| crystal | space group | functional | remark | result | measured |
|---|---|---|---|---|---|
| C14 HfAl2 | P6_3/mmc | LAK | - | cell parameter a 5.257 Å; cell parameter along the c axis 8.700 Å | a = 5.25, c = 8.68 Å |
| marcasite-type RuSb2 | Pnnm | RPBE | - | cell parameter a 6.057 Å; unit-cell parameter b 6.789 Å; cell parameter along the c axis 3.249 Å | a = 5.951, b = 6.674, c = 3.179 Å (X-ray diffraction, on the paper's own axes) |
| MnPSe3 | R-3 | PBE | - | cell parameter a 6.390 Å; cell parameter along the c axis 22.892 Å | a = 6.38, c = 20.023 Å (295 K, powder X-ray diffraction) |
| CeB6 | Pm-3m | B3LYP | - | cell parameter a 4.149 Å | a = 4.141 Å (cubic hexaboride) |
| RbCuZrS3 | Cmcm | PBE0 | - | cell parameter a 3.770 Å; unit-cell parameter b 14.813 Å; cell parameter along the c axis 9.815 Å | a = 3.76 Å (single crystal, 293 K, single-crystal X-ray diffraction, on the paper's own axes) |
| Fe2BP3O12 | P6_3/m | r²SCAN+D3 | D3 may have made this false | cell parameter a 7.997 Å; cell parameter along the c axis 7.407 Å | a = 8.031, c = 7.409 Å (293 K, diffraction) |
| chalcopyrite AgAlS2 | - | r²SCAN0 | - | cell parameter a 5.737 Å; cell parameter along the c axis 10.301 Å | a = 5.707, c = 10.28 Å (chalcopyrite, 298 K) |
| monoclinic ZnAs2 | - | optB86b-vdW | - | cell parameter a 9.299 Å; unit-cell parameter b 7.710 Å; cell parameter along the c axis 8.061 Å; beta 102.54 degrees | a = 9.287, b = 7.691, c = 8.01 Å (X-ray diffraction, on the paper's own axes) |